Computed values

trigonal CdPb5Se3Te3 in P3m1, #156 by DFT (LDA) → theoretical smallest direct gap 0.524 eV
monoclinic La-Sn compound La5Sn4 in C2/m, #12 by DFT-PBEsol → density of states within about 0.2 eV of the Fermi level 0.772 states/eV per atom
trigonal manganese diselenide in P-3m1, #164 by DFT-HSE06 → density of states within about 0.2 eV of the Fermi level 0.227 states/eV per atom, spin polarisation near the Fermi level 94.82 %, largest spin moment on one atom 3.702 μB; vs lab value: MnSe2 (cubic, Pa-3): ordered moment 5 μB (for Mn, 4.2 K)
triclinic Co-Ag-Cu compound Co9AgCu2 in P-1, #2 by DFT-HSE06 → density of states within about 0.4 eV of the Fermi level 0.288 states/eV per atom, spin polarisation near the Fermi level -28.21 %, largest spin moment on one atom 2.108 μB
monoclinic vanadium molybdenum oxide (V2MoO8) in C2/m, #12 by DFT-PBEsol → volume 12 Å³/atom; vs lab value: V2MoO8 (Cmm2): volume 13.18 Å³/atom (diffraction)
monoclinic palladium silver fluoride (PdAgF4) in C2/m, #12 by DFT-HSE06 → formation energy -1.2 eV/atom
trigonal InSbSSe2 in P3m1, #156 by rev-vdW-DF2 → mean electron effective mass 0.15 m_e
orthorhombic Ta-Au compound Ta4Au in Fmmm, #69, (001)-plane biaxial strain: -0.8% by DFT-r2SCAN → longest distance from Au to its first shell of neighbours 3.419 Å, strain normal to the (001) plane 0.933 %
rhombohedral ordered Cd0.2Hg0.4Zn0.4Se in R3m, #160, constrained to the CdHg2Zn2S5 lattice by DFT-HSE06 → theoretical smallest direct gap 0.950 eV
Ti3C2As in P63/mmc, -3% biaxial strain in the (10-10) plane, other dimensions held by DFT-HSE06 → density of states within about 0.4 eV of the Fermi level 0.313 states/eV per atom, energy relative to the unstrained cell 34.31 meV/atom, mean in-plane stress, positive in tension -16.86 GPa
C5H3BrN2Se2 in P1, at 4 GPa by rVV10 → mean electron effective mass 0.84 m_e
triclinic C28H30O2S2 in P-1, #2, at 2 GPa by r2SCAN+D3(BJ) (remark: doubtful: the cell isn't fully relaxed) → mean electron effective mass 1.26 m_e